Relaxed structures from a DFT study of interstitial Zn in Si3N4 (P63/m); neutral

They can include metastable forms, forms that only their symmetry keeps from distorting, and reference structures, such as a clean host or a free molecule. Many lattices were held, and may come from another functional.

A supercell with the defect (48 N, 36 Si and 1 Zn atoms), relaxed in r2SCAN:
85
Lattice="3.8027 -6.5864 5.8111 -7.6053 0 5.8111 -3.8027 -6.5864 -5.8111" pbc="T T T"
N -2.784 -8.751 -2.185
N -6.187 -6.386 -2.185
N -2.437 -4.622 -2.185
N -1.013 -11.001 -0.736
Si -3.584 -9.247 -0.73
N -5.169 -8.544 -0.726
N -9.021 -6.795 -0.735
N -1.424 -6.791 -0.725
Si -6.216 -5.446 -0.73
Si -1.608 -5.067 -0.73
N -4.815 -4.425 -0.726
N -1.374 -1.963 -0.735
Si -0.211 -10.501 0.718
N -7.604 -8.779 0.719
N -2.783 -8.757 0.733
N -0.003 -8.782 0.719
Si -6.01 -8.111 0.726
Si -8.988 -7.74 0.718
Si -1.379 -7.736 0.726
N -6.192 -6.384 0.733
N -2.433 -4.618 0.732
Si -4.019 -3.913 0.726
N -3.801 -2.198 0.719
Si -2.209 -1.519 0.718
Si -2.416 -12.029 2.171
Si -5.405 -11.663 2.164
N -3.808 -11.004 2.162
N -1.017 -11.006 2.168
Si -3.583 -9.3 2.172
N -5.189 -8.603 2.178
N -9.024 -6.79 2.168
N -1.362 -6.779 2.178
Si -6.263 -5.42 2.172
Si 1.395 -5.436 2.164
Si -9.21 -5.066 2.172
Si -1.563 -5.04 2.172
N -7.625 -4.372 2.162
N -4.855 -4.378 2.178
N 0.026 -4.383 2.162
Si -7.398 -2.66 2.165
Si 0.217 -2.664 2.172
N -1.368 -1.964 2.168
N -6.233 -11.214 3.621
Si -7.816 -10.507 3.622
Si -0.219 -10.501 3.626
N -2.704 -8.896 3.625
N -7.619 -8.792 3.624
N 0.016 -8.789 3.624
Si -6.034 -8.119 3.624
Si 1.599 -8.102 3.622
Si -1.359 -7.752 3.624
Si -8.985 -7.733 3.626
N -6.354 -6.384 3.624
N 1.42 -6.378 3.621
N -2.352 -4.479 3.625
Si -4.014 -3.888 3.624
N -6.595 -2.168 3.621
N -3.805 -2.179 3.624
Si -2.204 -1.525 3.626
Si -5.191 -1.151 3.622
Zn -3.803 -6.586 3.657
Si -5.401 -11.661 5.077
N -3.804 -11.005 5.085
Si -3.584 -9.3 5.076
N -5.194 -8.609 5.072
N -1.354 -6.78 5.073
Si -6.262 -5.419 5.076
Si 1.391 -5.434 5.077
Si -1.562 -5.04 5.076
N -7.628 -4.376 5.085
N -4.858 -4.371 5.072
N 0.024 -4.378 5.085
Si -7.398 -2.665 5.077
N -6.236 -11.207 6.528
N -2.787 -8.754 6.516
Si -6.015 -8.112 6.523
Si -1.375 -7.74 6.523
N -6.188 -6.383 6.516
N 1.416 -6.384 6.528
N -2.433 -4.622 6.516
Si -4.017 -3.908 6.523
N -6.587 -2.168 6.528
N -5.177 -8.545 7.976
N -1.42 -6.797 7.976
N -4.811 -4.418 7.976

A supercell with the defect (120 N, 90 Si and 1 Zn atoms), relaxed in r2SCAN:
211
Lattice="0 -13.1728 0 -11.408 -6.5864 0 0 0 -14.5277" pbc="T T T"
N -10.036 -17.794 -13.797
N -6.588 -15.345 -13.809
Si -9.816 -14.698 -13.805
Si -5.18 -14.325 -13.805
N -9.996 -12.968 -13.809
N -2.388 -12.967 -13.797
N -6.233 -11.205 -13.809
Si -7.82 -10.496 -13.805
Si -0.209 -10.498 -13.799
N -10.392 -8.757 -13.797
N -7.603 -8.782 -13.801
N -2.783 -8.76 -13.795
N -0.001 -8.78 -13.801
Si -6.011 -8.106 -13.798
Si -8.987 -7.743 -13.799
Si -1.383 -7.74 -13.798
N -6.195 -6.383 -13.795
N -2.431 -4.617 -13.795
Si -4.014 -3.914 -13.798
N -3.804 -2.197 -13.801
Si -2.212 -1.519 -13.799
Si -7.394 -15.844 -12.35
N -8.979 -15.139 -12.35
N -5.216 -13.379 -12.35
Si -10.024 -12.02 -12.35
Si -5.398 -11.655 -12.35
N -8.621 -11 -12.35
Si -9.196 -18.241 -12.347
N -7.605 -17.561 -12.348
Si -2.421 -12.017 -12.347
N -11.406 -10.979 -12.348
N -3.806 -10.979 -12.348
N -1.02 -10.995 -12.346
Si -11.199 -9.261 -12.347
Si -3.593 -9.262 -12.346
N -5.178 -8.559 -12.345
N -9.012 -6.792 -12.346
N -1.407 -6.791 -12.345
Si -6.225 -5.431 -12.346
Si -1.591 -5.067 -12.346
N -4.823 -4.41 -12.345
N -1.377 -1.972 -12.346
N -10.033 -17.79 -10.895
N -11.407 -15.368 -10.895
N -6.588 -15.347 -10.896
Si -9.816 -14.692 -10.896
Si -5.185 -14.328 -10.896
N -9.997 -12.967 -10.896
N -2.393 -12.967 -10.895
N -6.232 -11.205 -10.896
Si -7.816 -10.499 -10.896
Si -0.21 -10.498 -10.895
N -10.39 -8.762 -10.895
N -7.606 -8.783 -10.895
N -2.784 -8.762 -10.894
Si -6.014 -8.106 -10.895
Si -8.987 -7.742 -10.895
Si -1.381 -7.742 -10.895
N -6.196 -6.381 -10.894
N -2.428 -4.616 -10.894
Si -4.013 -3.911 -10.895
N -3.803 -2.195 -10.895
Si -2.211 -1.519 -10.895
Si -9.197 -18.241 -9.443
Si -7.395 -15.847 -9.443
N -8.98 -15.142 -9.443
N -5.213 -13.379 -9.443
Si -10.026 -12.018 -9.443
Si -2.421 -12.017 -9.443
Si -5.395 -11.654 -9.443
N -8.624 -10.998 -9.443
N -3.803 -10.977 -9.443
N -1.018 -10.997 -9.443
Si -11.199 -9.261 -9.443
Si -3.593 -9.261 -9.443
N -5.178 -8.556 -9.443
N -9.015 -6.793 -9.443
N -1.409 -6.793 -9.443
Si -6.223 -5.431 -9.443
Si -1.592 -5.068 -9.443
N -7.605 -4.391 -9.443
N -4.821 -4.41 -9.442
N 0 -4.392 -9.443
N -1.375 -1.969 -9.443
N -10.033 -17.79 -7.99
N -11.407 -15.368 -7.99
N -6.588 -15.347 -7.989
Si -9.816 -14.692 -7.989
Si -5.185 -14.328 -7.989
N -9.996 -12.967 -7.989
N -2.393 -12.967 -7.99
N -6.232 -11.205 -7.989
Si -7.816 -10.499 -7.989
Si -0.21 -10.498 -7.99
N -10.39 -8.762 -7.99
N -7.606 -8.783 -7.99
N -2.784 -8.762 -7.991
Si -6.014 -8.106 -7.991
Si -8.987 -7.742 -7.99
Si -1.381 -7.742 -7.99
N -6.196 -6.381 -7.991
N -2.428 -4.616 -7.991
Si -4.013 -3.911 -7.99
N -3.803 -2.195 -7.99
Si -2.212 -1.519 -7.99
Si -9.196 -18.241 -6.538
N -7.605 -17.561 -6.537
Si -7.394 -15.844 -6.535
N -8.979 -15.139 -6.535
N -5.216 -13.379 -6.535
Si -10.024 -12.02 -6.535
Si -2.421 -12.017 -6.538
Si -5.398 -11.655 -6.535
N -11.406 -10.979 -6.537
N -8.621 -11 -6.535
N -3.806 -10.979 -6.537
N -1.02 -10.995 -6.539
Si -11.199 -9.261 -6.538
Si -3.593 -9.262 -6.539
N -5.178 -8.559 -6.54
N -9.012 -6.792 -6.539
N -1.407 -6.791 -6.54
Si -6.225 -5.431 -6.539
Si -1.591 -5.067 -6.539
N -4.823 -4.41 -6.54
N -1.376 -1.973 -6.539
N -10.036 -17.794 -5.088
N -6.588 -15.345 -5.076
Si -9.816 -14.698 -5.081
Si -5.179 -14.325 -5.081
N -9.995 -12.968 -5.076
N -2.388 -12.967 -5.089
N -6.233 -11.205 -5.076
Si -7.821 -10.496 -5.081
Si -0.209 -10.498 -5.087
N -10.392 -8.757 -5.089
N -7.603 -8.782 -5.084
N -2.783 -8.76 -5.09
N -0.001 -8.78 -5.084
Si -6.011 -8.106 -5.087
Si -8.987 -7.743 -5.087
Si -1.383 -7.74 -5.087
N -6.195 -6.383 -5.09
N -2.431 -4.617 -5.09
Si -4.014 -3.915 -5.087
N -3.803 -2.197 -5.084
Si -2.212 -1.519 -5.087
Si -9.204 -18.249 -3.635
Si -7.386 -15.885 -3.632
N -8.994 -15.19 -3.628
N -5.164 -13.367 -3.628
Si -10.064 -12.007 -3.632
Si -2.41 -12.02 -3.635
Si -5.366 -11.627 -3.632
N -8.658 -10.962 -3.628
N -3.779 -10.967 -3.64
N -1.01 -11.002 -3.634
Si -11.202 -9.25 -3.635
Si -3.585 -9.25 -3.633
N -5.17 -8.547 -3.637
N -9.023 -6.797 -3.634
N -1.421 -6.791 -3.637
Si -6.218 -5.443 -3.633
Si -1.605 -5.067 -3.633
N -7.609 -4.417 -3.64
N -4.817 -4.422 -3.637
N -0.021 -4.376 -3.64
N -1.375 -1.96 -3.634
N -10.035 -17.8 -2.179
N -6.507 -15.482 -2.179
Si -9.836 -14.705 -2.179
Si -5.164 -14.338 -2.179
Zn -7.606 -13.173 -2.188
N -10.155 -12.97 -2.179
N -2.384 -12.963 -2.179
N -6.155 -11.067 -2.179
Si -7.817 -10.475 -2.179
Si -0.21 -10.507 -2.179
N -10.398 -8.755 -2.179
N -7.608 -8.766 -2.179
N -2.784 -8.752 -2.179
N -0.013 -8.792 -2.179
Si -6.008 -8.111 -2.179
Si -8.995 -7.738 -2.179
Si -1.38 -7.734 -2.179
N -6.188 -6.386 -2.179
N -2.437 -4.621 -2.179
Si -4.021 -3.914 -2.179
N -3.788 -2.201 -2.179
Si -2.204 -1.514 -2.179
Si -9.204 -18.249 -0.723
Si -7.386 -15.885 -0.725
N -8.993 -15.188 -0.73
N -5.166 -13.367 -0.729
Si -10.064 -12.007 -0.725
Si -2.41 -12.02 -0.723
Si -5.366 -11.627 -0.725
N -8.657 -10.963 -0.729
N -3.779 -10.968 -0.717
N -1.01 -11.002 -0.723
Si -11.202 -9.25 -0.723
Si -3.585 -9.25 -0.724
N -5.17 -8.547 -0.72
N -9.023 -6.797 -0.723
N -1.421 -6.79 -0.72
Si -6.218 -5.443 -0.724
Si -1.605 -5.067 -0.724
N -7.609 -4.416 -0.717
N -4.817 -4.422 -0.72
N -0.02 -4.376 -0.717
N -1.375 -1.96 -0.723

A supercell with the defect (48 N, 36 Si and 1 Zn atoms), relaxed in HSE06:
85
Lattice="3.7991 -6.5802 5.8041 -7.5982 0 5.8041 -3.7991 -6.5802 -5.8041" pbc="T T T"
N -2.781 -8.742 -2.172
N -6.181 -6.382 -2.173
N -2.436 -4.618 -2.173
N -1.014 -10.993 -0.725
Si -3.579 -9.239 -0.719
N -5.163 -8.537 -0.715
N -9.013 -6.787 -0.725
N -1.423 -6.783 -0.715
Si -6.212 -5.442 -0.719
Si -1.607 -5.061 -0.719
N -4.812 -4.421 -0.715
N -1.371 -1.962 -0.725
Si -0.213 -10.491 0.726
N -7.598 -8.772 0.727
N -0.002 -8.775 0.726
N -2.779 -8.748 0.741
Si -6.005 -8.107 0.734
Si -8.979 -7.731 0.726
Si -1.375 -7.728 0.734
N -6.187 -6.381 0.742
N -2.432 -4.613 0.741
Si -4.018 -3.907 0.734
N -3.798 -2.195 0.726
Si -2.206 -1.52 0.726
Si -2.415 -12.019 2.179
Si -5.4 -11.649 2.171
N -3.805 -10.994 2.169
N -1.017 -10.997 2.174
Si -3.577 -9.291 2.18
N -5.186 -8.601 2.185
N -9.016 -6.782 2.174
N -1.356 -6.771 2.184
Si -6.259 -5.418 2.18
Si 1.39 -5.433 2.171
Si -9.202 -5.06 2.179
Si -1.563 -5.033 2.18
N -7.618 -4.369 2.169
N -4.855 -4.37 2.185
N 0.025 -4.379 2.169
Si -7.388 -2.66 2.171
Si 0.219 -2.662 2.179
N -1.366 -1.962 2.174
N -6.229 -11.202 3.626
Si -7.812 -10.499 3.626
Si -0.221 -10.492 3.631
N -2.696 -8.889 3.629
N -7.615 -8.786 3.629
N 0.019 -8.782 3.629
Si -6.032 -8.118 3.629
Si 1.6 -8.096 3.627
Si -8.976 -7.724 3.631
Si -1.352 -7.745 3.629
Zn -3.799 -6.58 3.606
N -6.352 -6.382 3.629
N 1.417 -6.374 3.626
N -2.352 -4.47 3.629
Si -4.014 -3.879 3.629
N -6.586 -2.166 3.626
N -3.802 -2.173 3.629
Si -2.201 -1.525 3.631
Si -5.186 -1.146 3.627
Si -5.396 -11.647 5.081
N -3.8 -10.993 5.089
Si -3.577 -9.29 5.078
N -5.185 -8.597 5.074
N -1.359 -6.772 5.074
Si -6.257 -5.418 5.078
Si 1.387 -5.43 5.08
Si -1.564 -5.034 5.078
N -7.62 -4.373 5.089
N -4.852 -4.372 5.073
N 0.023 -4.375 5.089
Si -7.389 -2.664 5.081
N -6.232 -11.195 6.53
N -2.782 -8.746 6.518
Si -6.008 -8.106 6.524
Si -1.374 -7.73 6.524
N -6.183 -6.379 6.518
N 1.413 -6.38 6.53
N -2.432 -4.617 6.518
Si -4.016 -3.905 6.524
N -6.58 -2.167 6.53
N -5.169 -8.537 7.976
N -1.42 -6.788 7.976
N -4.809 -4.416 7.975

A supercell with the defect (48 N, 36 Si and 1 Zn atoms), relaxed in PBEsol:
85
Lattice="3.8129 -6.6042 5.8211 -7.6259 0 5.8211 -3.8129 -6.6042 -5.8211" pbc="T T T"
N -2.778 -8.773 -2.18
N -6.209 -6.417 -2.18
N -2.453 -4.623 -2.18
N -1.028 -11.033 -0.728
Si -3.581 -9.275 -0.723
N -5.175 -8.576 -0.718
N -9.041 -6.802 -0.728
N -1.425 -6.798 -0.718
Si -6.242 -5.471 -0.723
Si -1.617 -5.068 -0.723
N -4.84 -4.44 -0.718
N -1.371 -1.978 -0.728
Si -0.225 -10.527 0.728
N -7.625 -8.804 0.729
N -2.779 -8.779 0.742
N -0.003 -8.806 0.729
Si -6.022 -8.145 0.735
Si -9.004 -7.751 0.728
Si -1.375 -7.747 0.735
N -6.214 -6.413 0.742
N -2.447 -4.621 0.742
Si -4.043 -3.922 0.735
N -3.812 -2.204 0.729
Si -2.211 -1.536 0.728
Si -2.431 -12.072 2.184
Si -5.424 -11.682 2.178
N -3.819 -11.033 2.175
N -1.031 -11.039 2.18
Si -3.58 -9.326 2.185
N -5.194 -8.634 2.19
N -9.045 -6.797 2.18
N -1.364 -6.786 2.19
Si 1.389 -5.461 2.178
Si -6.287 -5.446 2.185
Si -9.239 -5.068 2.185
Si -1.573 -5.042 2.185
N -7.646 -4.385 2.175
N -4.88 -4.394 2.19
N 0.025 -4.395 2.175
Si -7.405 -2.67 2.178
Si 0.231 -2.674 2.185
N -1.364 -1.978 2.18
N -6.257 -11.235 3.636
Si -7.849 -10.533 3.637
Si -0.235 -10.526 3.641
N -2.696 -8.923 3.64
N -7.637 -8.816 3.639
N 0.013 -8.81 3.639
Si -6.042 -8.151 3.639
Si 1.607 -8.136 3.637
Si -1.359 -7.761 3.64
Si -8.998 -7.743 3.641
Zn -3.813 -6.604 3.648
N -6.382 -6.413 3.639
N 1.419 -6.406 3.636
N -2.364 -4.477 3.64
Si -4.038 -3.901 3.639
N -6.601 -2.172 3.636
N -3.816 -2.188 3.639
Si -2.207 -1.545 3.641
Si -5.197 -1.145 3.637
Si -5.42 -11.68 5.095
N -3.814 -11.033 5.103
Si -3.581 -9.324 5.094
N -5.197 -8.637 5.09
N -1.36 -6.787 5.091
Si 1.385 -5.458 5.095
Si -6.285 -5.446 5.094
Si -1.573 -5.043 5.094
N -7.647 -4.39 5.103
N -4.88 -4.39 5.09
N 0.023 -4.391 5.103
Si -7.405 -2.675 5.095
N -6.261 -11.227 6.548
N -2.783 -8.775 6.537
Si -6.027 -8.145 6.544
Si -1.372 -7.751 6.544
N -6.209 -6.411 6.537
N 1.414 -6.413 6.548
N -2.448 -4.626 6.537
Si -4.041 -3.917 6.544
N -6.593 -2.173 6.548
N -5.184 -8.577 8
N -1.42 -6.805 8
N -4.836 -4.432 7.999
